DFT results

Formula; Space group; System; Theory; Calculated electronic band gap [eV]; experimental value
(11-20) PdNi3In6 surface; P3m1; 6.6-Å-thick slab; r2SCAN; 0.0; -
GaGe2Bi; I-42d; -; HSEsol; 0.0; -
Tl4ZrSe4; C2/m; 2D sheet, 2-layer; HSE06; 1.6; -
Li2TlCl3; -; thin film exposing the (010) face, around 8 Å in thickness, indices relative to the ordered structure's axes; HISS+SOC; 4.2; -
Mg3Y2Au4; P-3m1; (0001) surface, 9.5 Å film; r2SCAN; 0.0; -
BaGa5; P6/mmm; -; BEEF-vdW; 0.0; -
LuAlO3 perovskite; -; -; HSEsol; 7.6; -
(001) LaRhSn2 surface; Cmcm; 4.6-Å-thick slab; HSE12; 0.0; -
La2CoAlO6; R-3; -; HISS; 5.1; -
Zr3Ta2C5; C2/m; -; PBEsol; 0.0; -
(100) MgTe surface; P42/mnm; 15.5-Å-thick slab; HSEsol; 3.2; bulk MgTe (F-43m): band gap 3.5 eV (quoted in the Experimental column of Table 1)
(100) RbSnCl3 surface; P21/m; 22.0-Å-thick slab; HSE06; 4.0; -